Computed values

Within PET-OMat-S (machine-learned potential), the (11-20) surface of InAlN2 (P3m1) (6.6 Å film) is found to have a surface energy of 1.3 J/m².
Within PBEsol, a slab model of the (110) surface of Li3Mg2 (around 9 angstroms thick, outermost lithium swapped out for scandium) is found to have a work function of 3.3 eV.
Within PBEsol, cubic LiI (Fm-3m) is found to have a mean electronic relative permittivity of 4.343, a long-wavelength refractive index (mean over directions) of 2.084 and a birefringence (extraordinary less ordinary index) of 0.000. Experimentally, it has an electronic permittivity of 3.8 and a refractive index of 1.96 (at 470 nm, Eu-activated).
Within PBE, a (111)-oriented cubic NiAg3 surface (Pm-3m) (slab thickness = 9.0 Å) (remark: doubtful: it includes the strain energy of another functional's geometry) is found to have a surface energy of 0.9 J/m².
CoNi3Al4 (Im-3m) was studied in LDA, where its net magnetic moment equals 0.0 μB per atom.
a (110)-oriented cubic Fe2RhCo surface (Fm-3m) (slab thickness = 6.1 Å) was studied in PBEsol, where its mean distance to the nearest neighbour equals 2.461 Å, its distance between the film's outermost nuclei equals 4.171 Å and its shortest distance between two atoms equals 2.397 Å.
Within PBE, orthorhombic ordered Mg0.5Zn0.5F2 (Cmmm) is found to have a bulk modulus of 96 GPa.
Within PBEsol, neutral interstitial nitrogen in monoclinic NbW2CN2 (C2) (24 atoms/cell) is found to have a density of states within about 0.4 eV of the Fermi level of 0.272 states/eV per atom.
Within PBE, a (11-20)-oriented rhombohedral InGaNSb surface (R3m) (slab thickness = 3.9 Å) (remark: doubtful: it includes the strain energy of another functional's geometry) is found to have a surface energy of 0.2 J/m².
The (001) surface of Ta2NbGe6 (C222) (20.3 Å film) was studied in optB88-vdW (remark: doubtful: it includes the strain energy of another functional's geometry), where its surface energy equals 1.7 J/m².
Within PBEsol, antiperovskite Ni3CdC (remark: doubtful) is found to have a density of states within about 0.4 eV of the Fermi level of 0.648 states/eV per atom.
A slab model of the (001) surface of WSi2 (approximately 12 Å thick) was studied in PW91, where its density of states within about 0.2 eV of the Fermi level equals 0.518 states/eV per atom.
rhombohedral ordered In0.5Ga0.5S (R3m) was studied in r2SCAN+D4, where its hole mass (harmonic mean over directions) equals 0.354 m_e.
Within PBE, NaSr2LaTi4O12 (P-42m) is found to have a lattice constant a of 5.520 Å, a lattice constant c of 7.890 Å, a density of 4.978 g/cm³, a mean distance to the nearest neighbour of 2.092 Å and a mean distance from Sr to its 12 nearest neighbours of 2.787 Å.
An antimony substitutional on silicon (next to 1 Pd, 5 Pt and 2 Si) in monoclinic Pt3PdGeSi3 (Pm) (1/12 substitution) was studied in PBE, where its density of states within about 0.4 eV of the Fermi level equals 0.274 states/eV per atom.
Within PBE, a magnesium substitutional on silicon (site 2 of 5) in trigonal SnSi5 (P3m1) (1/20 substitution) is found to have a lattice constant a of 4.007 Å, a lattice constant c of 10.03 Å, a mean distance from the doped site to its 4 nearest neighbours of 2.636 Å and a change in volume per atom of 2.119 %.
Within PBEsol, monoclinic YNbO4 is found to have a volume of 12 Å³ per atom. Measurements on it find a volume of 12.22 Å³/atom (diffraction).
Within PBE, monoclinic PtPdSi2 (P2_1/m) is found to have a density of states within about 0.2 eV of the Fermi level of 0.267 states/eV per atom.
The (100) surface plane of rutile (TiO2) (slab thickness = 6.9 Å) was studied in HSEsol, where its theoretical smallest direct gap equals 3.709 eV. Experimentally, bulk TiO2 (rutile, P42/mnm) has a smallest direct gap of 3.2 eV.
a (110)-oriented tetragonal TiCu2Al surface (P4mm) (slab thickness = 6.2 Å) was studied in PBEsol (remark: doubtful: it includes the strain energy of another functional's geometry), where its surface energy equals 2.0 J/m².
a (100)-oriented tetragonal ordered ZnS0.8Te0.2 surface (I-4m2) (slab thickness = 3.9 Å) was studied in HSE06 (remark: doubtful: the cells may differ in a second way, such as a distortion that only some of them made, so their differences needn't come from the stated change), where its ionization potential equals 5.5 eV.
Within B3LYP, the (110) surface plane of chromatite (CaCrO4) (slab thickness = 10.4 Å) (remark: doubtful) is found to have a theoretical smallest direct gap of 3.856 eV.
Within PBEsol, a neutral Ta vacancy in Ta2NbWAl12 (Pmmm) (32-atom cell) (remark: doubtful: the average over energy may be far from the value at the Fermi level itself, and can even change the other way) is found to have a density of states within about 0.4 eV of the Fermi level of 0.284 states/eV per atom.
A niobium substitutional on tin in tetragonal ordered Sn0.5Si0.5O2 (P-42_1m) (1/4 substitution) was studied in revTPSS (remark: doubtful: it includes the strain energy of another functional's geometry), where its substitution energy equals -2.3 eV.